Computed values

Hg₂CrO₃ (space group C2/c) by r2SCAN -> largest spin moment on one atom 2.780 μB
Pb₂RuZrO₆ (space group I4/m) by PBE -> net moment 0.20 μB/atom
hexagonal tungsten silicide, biaxial ε∥ = -3%, (0001) plane by r2SCAN -> volume 12.8 Å³/atom; vs experiment: unstrained WSi2 (I4/mmm): volume 13.48 Å³/atom (diffraction)
Fe₂OSe (space group R-3m) by r2SCAN (remark: not the ground state) -> density of states within about 0.2 eV of the Fermi level 0.607 states/eV per atom, mean Fermi velocity 2.379 10⁵ m/s, spin polarisation near the Fermi level -53.11 %, largest spin moment on one atom 3.414 μB